Task: estimate the PBE+D3(BJ) result for CuI (P3m1).
Answer: calculated direct band gap 1.583 eV
Experiment gives CuI (γ, zincblende, F-43m) a band gap of 3.12 eV (0 K, direct).

Task: estimate the mBJ result for CdSnO3 (Pnma).
Answer: calculated direct band gap 2.729 eV
Experimentally, it has a band gap of 3.0 eV (powder).

Q: What does DFT-PBE give for Sn3Si3C4Ge2 (P3m1) (at 20 GPa)?
A: The ΔV/V_0 is -14.40 %.

Q: What does DFT-PBEsol give for IrMoO5 (Amm2) (-0.8% biaxial strain in the (001) plane)?
A: The strain energy is 3.259 meV atom⁻¹ and the avg. in-plane stress (+ = tension) is -4.781 GPa.

Q: What does MACE-MPA-0 (machine-learned potential) give for Fe3CoB4 (Imm2)?
A: The cell volume per atom is 7.8 A^3/atom.

Task: estimate the LAK result for Hf5VC4 (P-3m1).
Answer: density of states within about 0.2 eV of the Fermi energy 0.283 states/eV per atom

Task: estimate the DFT-PBEsol result for rock-salt HfN (Fm-3m) (+2.4% biaxial strain in the (001) plane).
Answer: frequency of the lowest Γ-point optical mode (negative values denote imaginary frequencies) 441.4 cm^-1

Q: What does DFT (r2SCAN) give for CoAuTe4 (P2_1/c)?
A: The calculated energy band gap is 0.00 eV.